Computed values

- magnesite (MgCO3) (R-3c), at 5 GPa: PET-OMAD-S (machine-learned potential) Hill-averaged shear modulus GH 80.05 GPa, VRH-averaged elastic modulus E 200.7 GPa, elastic tensor component C11 307.2 GPa, elastic tensor component C12 88.30 GPa, elastic tensor component C13 72.80 GPa, elastic tensor component C33 181.5 GPa; vs measured: MgCO3 (R-3c) at ambient pressure: shear modulus 69.9 GPa (Brillouin scattering), C11 259 GPa (ultrasonic), C12 75.6 GPa (ultrasonic); MgCO3 (magnesite, R-3c) at ambient pressure: Young's modulus 169.7 GPa, C13 58.8 GPa (298 K), C33 156 GPa
- Heusler MnCo2Ge, -3% biaxial strain in the (001) plane: GGA-PBEsol electronic density of states near the Fermi level (within about 0.2 eV) 0.386 states/eV per atom, mean carrier speed at the Fermi energy 4.289 10⁵ m/s, degree of spin polarisation around EF 61.27 %, largest local magnetic moment (spin contribution) 2.953 μB, strain energy 17.71 meV/atom, mean in-plane stress σ∥ (positive = tensile) -8.201 GPa; vs measured: unstrained MnCo2Ge (Fm-3m): ordered moment 3.25 μB (for Mn, XMCD)
- kesterite-type copper zinc germanium sulfide: MS0 heat of formation -0.45 eV per atom
- Zr3CuAu2Ga3Sn3 (P-1, #2), -3% biaxial strain in the (010) plane, other dimensions held: r2SCAN meta-GGA average nearest-neighbour interatomic distance 2.804 Å, shortest Au–neighbor distance in the first coordination shell 2.820 Å, longest Au bond length in the first coordination shell 3.042 Å
- CuAlSTe (Cc, #9): GGA-PBEsol static dielectric constant 10.9
- L12 TaRh3 (Pm-3m, #221): DFT-LDA lowest q = 0 optical phonon frequency ν_opt (minus sign if imaginary) 133.0 cm⁻¹
- CrCu2ScN (P4/mmm): GAM (remark: doubtful: a reported test of magnetic order or of stability may not show what is said of it) net magnetic moment μ 0.59 μB per atom
- CsCuO (Cmcm, #63): GGA-PBEsol calculated band gap Eg 1.10 eV
- cubic cadmium selenide (F-43m, #216), -1.5% uniaxial strain along [110]: N12 (remark: without LO-TO splitting) highest-frequency Γ mode without LO–TO splitting 164 cm⁻¹; vs measured: unstrained CdSe (zincblende, F-43m): zone-centre TO phonon 169 cm⁻¹ (300 K)
- TlZnRhI6 (P312, #149), on the lattice of TlCdRhI6: r²SCAN-L calculated band gap Eg 1.16 eV
- Ba2Bi2O2Te2S (C2/m): HSE12s calculated band gap Eg 1.73 eV
- Sc2InGaO6 (P-3m1, #164): SG4 volume 12.2 Å3/atom